At the GW (G0W0 from PBE) level, MgCa intermetallic (space group Pm-3m) shows a calculated band gap of 0.00 eV.
According to rSCAN, WPt3Se8 (space group C2/m) has a calculated band gap of 0.00 eV.
At the DFT-LDA level, YHf2Al4 intermetallic (space group I4/mmm) (+1.6% biaxial strain in the (001) plane) shows a calculated band gap of 0.00 eV.
According to HSE06 hybrid DFT, Sc2GaF9 (space group P-3m1) has a lattice constant a of 5.590 Å, a lattice constant c of 6.858 Å, a density of 2.958 g/cm³, a mean distance to the nearest neighbour of 1.944 Å, a shortest distance from Sc to its first shell of neighbours of 2.012 Å and a longest distance from Sc to its first shell of neighbours of 2.026 Å.
According to HSE06 hybrid DFT, CsCaBiBr6 (cesium calcium bismuth bromide) (space group P-31c) (remark: doubtful) has an electron effective mass of 2.48 electron masses.
In experiments on NaHg (Cmcm), the volume is 25.26 Å³/atom (diffraction). At the DFT (PBEsol) level, NaHg intermetallic (space group Pm-3m) shows a volume of 24.4 Å³ per atom.
At the rVV10 level, GeH4 (space group I-43m) (at 1 GPa) (remark: doubtful: two programs disagree under rVV10) shows an electron effective mass of 0.84 electron masses.
According to HSE06 hybrid DFT, Zr2GeSb3 (space group P-4m2) has a calculated band gap of 0.00 eV.
Measurements on RhSn2 (I4/mcm) find a volume of 19.37 Å³/atom (diffraction). According to r2SCAN meta-GGA, RhSn2 intermetallic (space group Fddd) has a volume of 20.1 Å³ per atom.
At the MACE-MPA-0 (machine-learned potential) level, VMoB3 (space group Amm2) (Amm2 order with 39% unlike pairs) shows a volume of 8.9 Å³ per atom.
At the SevenNet-0 (machine-learned potential) level, RuAuF6 (ruthenium gold fluoride) (space group P-31c) shows a volume of 14.8 Å³ per atom.
At the DFT (PBEsol) level, BiTe (bismuth telluride) (space group F-43m) shows an energy relative to the rocksalt structure of 330.2 meV/atom.